Computed values

With DFT (PBEsol), we obtain for NaCl-type InP (ε_[110] = +1.6%, uniaxial) a volume of 20 Å^3/atom. As measured, unstrained InP (F-43m) has a volume of 25.27 Å³/atom (diffraction).

Calculations on trigonal ordered PtS1.5Te0.5 in P3m1 with DFT-LDA (remark: doubtful: it relaxed to a cell whose proportions differ from the given one's by over 8%) yield a volume of 18 Å^3/atom.

With r2SCAN meta-GGA, we obtain for orthorhombic AsGaIn4Sb4 in Imm2 a volume of 33 Å^3/atom.

Calculations on orthorhombic F7InKTl in Immm (Imm2 site ordering, fraction of unlike pairs = 100%) with SevenNet-l3i5 (machine-learned potential) yield a volume of 17 Å^3/atom.

With DFT (PBEsol), we obtain for hexagonal CuTiZn in P6/mmm a volume of 14 Å^3/atom.

Calculations on Hg2Cd3Se3Te2 in Cm with MACE-MPA-0 (machine-learned potential) yield a volume of 33 Å^3/atom.

With r2SCAN meta-GGA, we obtain for trigonal OSc6 in P-31m (-3.6% biaxial strain parallel to (0001)) a volume of 20 Å^3/atom.

With DFT (PBEsol), we obtain for tetragonal Co3Cu3Fe2 in P-4m2 (ε_[110] = -2%, uniaxial) a volume of 11 Å^3/atom.